Simulation summary

r²SCAN run on KFeTiSe3 [P21/m] finished: Fermi-level density of states = 0.26 per eV per atom
r²SCAN run on Ni2RhSe2 [P-1, triclinic] finished: lightness (L*) = 82, a* = 0.00, b* value = 4, CIELAB chroma C* = 4
r²SCAN run on Zr2MnIr [P4/mmm, tetragonal] finished: lightness (L*) = 78, a* = 1, b* value = 8, CIELAB chroma C* = 8
r²SCAN run on Sr2Cu4AgAs3 [P-4m2, tetragonal] finished: wavelength of the dip in reflectivity = 520 nm, minimum reflectance of the dip = 35 %
r²SCAN run on Y5Mg4Al [P4/mmm] finished: K0 = 48 GPa
r²SCAN run on Nb2Ru5Ir [Pbam, orthorhombic] finished: cell volume per atom = 14.6 Å^3/atom
r²SCAN run on Ta6Al7 [R-3m, rhombohedral] finished: bare Drude plasma energy = 3.66 eV, unscreened plasma energy (minimum over polarisation directions) = 3.27 eV, lowest plasmon excitation energy = 19.52 eV, solar energy absorption of an opaque layer = 41 %, daylight transmittance of a 10 nm film = 19 %, width of the hyperbolic region = 0.00 eV
r²SCAN run on NbMn3Pd12 [P4/mmm, tetragonal] finished: Nb 4d projected DOS at the Fermi level (states/eV per Nb atom) = 0.61, Mn 3d projected DOS at the Fermi level (states/eV per Mn atom) = 0.19, Pd 4d projected DOS at the Fermi level (states/eV per Pd atom) = 0.49
HSE run on Lu3(SeO3)4F [P63, hexagonal] finished: calculated min. direct gap = 6.25 eV, calculated band gap including spin-orbit coupling = 6.19 eV
r²SCAN+rVV10 run on CuInZrTe2Se [Cmcm, orthorhombic] finished: principal component of the electric field gradient at the copper site = 1.70 ×10²¹ V/m², quadrupole asymmetry parameter for copper = 0.55, Cu quadrupolar coupling constant CQ (absolute value) = 9.05 MHz, highest ν_NQR(Cu) = 4.75 MHz, principal component of the electric field gradient at the indium site = -1.80 ×10²¹ V/m², quadrupole asymmetry parameter for indium = 0.43
r²SCAN run on Sr2Ag3Sn5 [Ibam, orthorhombic] finished: Bader partial charge averaged over Sr sites = 1.43 e, Bader partial charge averaged over Ag sites = -0.52 e, Bader partial charge averaged over Sn sites = -0.26 e
r²SCAN run on Rh2Te [Pnma, orthorhombic] finished: distance between the nearest rhodium and tellurium atoms = 2.49 Å
r²SCAN run on RhIr [C2/m, monoclinic] finished: Im ε_inter at ħω = 0.5 eV = 232, Im ε_inter at ħω = 0.75 eV = 97, Im ε_inter at ħω = 1 eV = 59, Im ε_inter at ħω = 1.25 eV = 50, Im ε_inter at ħω = 1.5 eV = 46, Im ε_inter at ħω = 2 eV = 38
r²SCAN run on Y2V2Co15 [R-3m, rhombohedral] finished: principal component of the electric field gradient at the yttrium site = 4.15 ×10²¹ V/m², quadrupole asymmetry parameter for yttrium = 0.00, principal component of the electric field gradient at the vanadium site = 0.99 ×10²¹ V/m², quadrupole asymmetry parameter for vanadium = 0.00, V quadrupolar coupling constant CQ (absolute value) = 1.25 MHz, highest ν_NQR(V) = 0.267 MHz
r²SCAN run on BaCu4As2 [Cmmm, orthorhombic] finished: cell volume per atom = 18.5 Å^3/atom [experiment: BaCu4As2 (R-3m): volume 18.09 Å³/atom (diffraction)]
r²SCAN+rVV10 shifted to the HSE06 gap run on Rb2MgThSe4 [P2/m, monoclinic] finished: static refractive index n(0) = 2.26, clamped-ion dielectric permittivity ε(∞) = 5.11, refractive index at a wavelength of 589 nm = 2.40, long-wavelength refractive-index anisotropy = 0.110, double refraction for 589 nm light = 0.152, direct absorption edge (α = 1 μm⁻¹) = 3.21 eV